With MACE-MPA-0 (machine-learned potential), we obtain for Ni2CuIn (P4/mmm) an E_form of -0.06 eV/atom. Calculations on ScTaO4 (I-4m2) with SevenNet-l3i5 (machine-learned potential) yield a mean atomic volume of 13.5 Å3/atom. Calculations on Sr3NF3 (Pm-3m) with optPBE-vdW yield a mean atomic volume of 20.0 Å3/atom. Measurements on unstrained Cu (Fm-3m) find a plasma energy of 8.8 eV (Drude fit to optical data) and a plasma energy of 8.9 eV. Calculations on Cu (Fm-3m) (-2% uniaxial strain along [001]) with PBEsol yield a DOS near EF (about ±0.2 eV) of 0.298 states/eV per atom, an average Fermi velocity of 10.87 10⁵ m/s, a direction-averaged ωp of 9.097 eV, an ab-plane unscreened plasma frequency of 9.106 eV, a ħω_p,c of 9.079 eV and a (ρλ)_avg over directions of 6.496 10⁻¹⁶ Ω m². With PBEsol, we obtain for NaZn2GaO4 (I-42m) (+2% biaxial strain in the (110) plane, other dimensions held) an energy relative to the unstrained structure of 7.473 meV per atom and an average in-plane normal stress (+ tensile, − compressive) of 4.713 GPa. Calculations on Zr6PtCu (Pm-3) with MACE-MPA-0 (machine-learned potential) yield a polycrystalline longitudinal sound velocity of 4.517 km s⁻¹, an isotropic aggregate VS of 2.008 km s⁻¹ and a Debye temperature from elastic constants of 247.8 K. With BEEF-vdW, we obtain for Cr8Al3C (P422) a mean atomic volume of 12.0 Å3/atom. With PBEsol, we obtain for Cs2SrMg2S4 (C2/m) a mean atomic volume of 28.8 Å3/atom. Calculations on In3GaAlN5 (R3m) with vdW-DF (remark: doubtful: it includes the strain energy of another functional's geometry) yield an E_form of -0.31 eV/atom. With PBEsol, we obtain for MgCdTeS (Pm) (under +1.8% shear between [001] and [010]) an energy relative to the unstrained structure of 0.330 meV per atom and a τ of 0.208 GPa. Calculations on BeScAlSe4 (I-4) with HSE06 yield a calculated band gap Eg of 3.01 eV. With r2SCAN, we obtain for SnGe3Si6 (I-4m2) (-1% uniaxial strain parallel to [110]) an a-axis length of 3.955 Å, a unit-cell parameter c of 28.20 Å, a calculated density of 3.804 g/cm^3, an average nearest-neighbor distance of 2.407 Å, a shortest Sn–neighbor distance in the first coordination shell of 2.547 Å and a maximum first-shell bond length around tin of 2.547 Å. Calculations on Ba4O3 (P-43m) with r2SCAN+D3(BJ) yield a directionally averaged hole effective mass (harmonic mean) of 0.493 m₀. With PBEsol, we obtain for V6Ge2P (P-62m) a DOS near EF (about ±0.2 eV) of 1.031 states/eV per atom, a modulus of rigidity (Hill average) of 87.33 GPa, a Hill Young's modulus EH of 228.3 GPa, a single-crystal elastic constant C11 of 326.6 GPa, a single-crystal elastic constant C12 of 155.4 GPa and a single-crystal elastic constant C13 of 132.6 GPa. Calculations on NiAs-type PtSn (P63/mmc) with PET-OMat-S (machine-learned potential) yield a lowest optical-branch frequency at the BZ center (negative for an imaginary mode) of 76.34 cm-1. With optB88-vdW, we obtain for gamma-CuTi-type TiAg (+2.4% uniaxial strain parallel to [110]) (remark: without LO-TO splitting) a maximum zone-center phonon frequency (no LO-TO splitting) of 295 cm-1. When AuSe (C2/m) is measured, a = 8.363 Å (powder X-ray diffraction, on the paper's own axes). Calculations on AuSe (C2/m) with rVV10 yield an a-axis length of 8.148 Å, a b of 3.790 Å, a unit-cell parameter c of 6.598 Å, a calculated density of 9.417 g/cm^3, an average nearest-neighbor distance of 2.508 Å and a conventional-cell β of 107.2 degrees. With PBEsol, we obtain for W4AlGa (Cmmm) a calculated band gap Eg of 0.00 eV. With HSE06, we obtain for Mn2Co3Tl (Cmmm) (remark: doubtful: it relaxed to a cell whose proportions differ from the given one's by over 8%) a DOS near EF (about ±0.2 eV) of 0.289 states/eV per atom, a spin polarisation in the vicinity of the Fermi level of -16.11 % and a highest spin moment of any atom of 4.141 Bohr magnetons. Calculations on K2GaScO4 (P2/m) with r2SCAN+D3(BJ) yield an E_form of -2.49 eV/atom. In the lab, unstrained MgSe (zincblende, F-43m) shows a band gap of 4.0 eV. With MN12-SX, we obtain for wurtzite MgSe (P63mc) (-4.5% biaxial strain in the (10-10) plane, other dimensions held) a calculated band gap Eg of 4.05 eV. With HSE06, we obtain for Mg2ZnO3 (I4/mmm) (under 8 GPa pressure) a calculated band gap Eg of 4.55 eV. With DD-RSH-CAM, we obtain for Ba2AuAs (R-3m) a calculated smallest valence-to-conduction band gap at the same k-point of 1.118 eV. With PBEsol, we obtain for Os3As2 (P-3m1) a bulk modulus K of 245 GPa.